DFT results

Calculations on FePO4 (C2221) with r²SCAN (remark: not the ground state) yield a largest on-site spin moment of 3.930 μ_B. In experiments on FePO4 (Pnma), the ordered moment is 4.15 μB (for Fe, at 2 K, by neutron diffraction, on a powder).